Calculated properties

PBEsol gives Na2ZnSnO4 in C2/m a shortest interatomic contact of 2.058 Å.
r2SCAN+D3(BJ)-ATM gives the (0001) facet of corundum V2O3 (4.7 Å film) an electron work function of 3.30 eV. In the lab, V2O3 (R-3c) shows a work function of 4.9 eV (photoemission spectroscopy).
HSE06 gives zinc-blende AlP a theoretical Eg of 2.26 eV. In experiments on it, the band gap is 2.5 eV.
PBEsol predicts that a sheet of B2PN has a maximum zone-centre vibrational frequency of the computational cell of 1246 cm⁻¹.
SCAN gives a sheet of BP an IP of 5.29 eV.
LDA gives Sb substituting for Si (next to 4 Ni, 1 Pd, 1 Pt and 4 Si) in PtPd2NiSi4 in P4mm (under -2.4% of biaxial strain in the (001) plane, 25% Sb) an electronic DOS in a window of about ±0.4 eV centered on the Fermi energy of 0.389 states/eV per atom.
rev-vdW-DF2 gives a nanosheet of TlF-I (2 layers) a theoretical Eg of 3.23 eV.
r2SCAN predicts that the (010) facet of WRuO4 in Cmmm, #65 (13.7 Å film) has an electronic DOS in a window of about ±0.2 eV centered on the Fermi energy of 0.393 states/eV per atom.
PET-MAD-S 1.6+D3(BJ) (machine-learned potential) gives BiInSb4Te9 in Cm, #8 a B0 of 30 GPa.
LDA (VWN) predicts that the (0001) surface of hcp Fe in P63/mmc (7.7 Å film) (remark: doubtful) has an electronic DOS in a window of about ±0.2 eV centered on the Fermi energy of 1.680 states/eV per atom.
PBE predicts that the (110) surface of Hf2TaNbC4 in P4/mmm (6.8 Å film) (remark: doubtful) has an electronic DOS in a window of about ±0.2 eV centered on the Fermi energy of 0.259 states/eV per atom.
LDA predicts that a nanosheet of SnPtS2Se2 in P2/m, #10 (3 layers) has an IP of 5.96 eV.
LDA gives LiMoC2 in R-3m, #166 (remark: doubtful: it includes the strain energy of another functional's geometry) a ΔEf of 0.59 eV atom⁻¹.
LDA predicts that a neutral indium-on-antimony antisite (InSb) in ordered Sb0.5As1.5In in P-6m2, #187 (24-atom cell) has a mean outward displacement of first-shell atoms from the defect site of -0.027 Å and a maximum atomic displacement in the host lattice of 0.030 Å.
PBE gives ScInGa2O6 in R3, #146 a Hill shear modulus of 69.04 GPa, a Young's modulus (Voigt–Reuss–Hill average) of 181.4 GPa, an elastic stiffness coefficient c11 of 296.4 GPa, an elastic stiffness coefficient c12 of 147.1 GPa, an elastic stiffness coefficient c13 of 94.18 GPa and an elastic stiffness coefficient c33 of 227.4 GPa.
LDA gives the (010) facet of ordered Ga0.75Al0.25As in Cm, #8 (5.9 Å film) a specific surface energy of 0.78 J/m^2.
LDA predicts that a nanosheet of Ge2NBr in Pmn2_1, #31 (1 layer) has a theoretical minimum direct energy gap of 1.185 eV.
PET-MAD-S 1.6+D3(BJ) (machine-learned potential) predicts that MgCd7S4Te2Se2 in Pm, #6 has a ΔEf of -0.81 eV atom⁻¹.
PBEsol+D3(BJ) gives the (110) surface of LaSO in Cmce (8.1 Å film) an IP of 3.57 eV.
PBE predicts that a film, in (110) orientation, of NiAl (about 10 Å thick) has an electronic DOS in a window of about ±0.2 eV centered on the Fermi energy of 0.498 states/eV per atom.
PBEsol gives the (100) facet of OsRuAl4 in C2/m, #12 (4.2 Å film) a mean nearest-neighbour (NN) spacing of 2.586 Å, a film thickness measured between the outermost atomic centers of 2.652 Å and a shortest interatomic contact of 2.585 Å.
PBEsol predicts that cobalt replacing nickel (CoNi) in Ni2B in I4/mcm, #140 (25% Co) has a cell length a of 4.921 Å, a lattice constant c of 4.185 Å, an average distance from the impurity site to the 15 nearest atoms of 2.437 Å and a change in average atomic volume of -0.549 %.
PBEsol predicts that the (001) facet of B20 PtAl in P2_13, #198 (12.2 Å film) has an electron work function of 4.55 eV.
MS2 predicts that HfSeTe in P3m1 has an electronic DOS in a window of about ±0.2 eV centered on the Fermi energy of 0.206 states/eV per atom and an average electron speed at the Fermi level of 4.066 10⁵ m/s.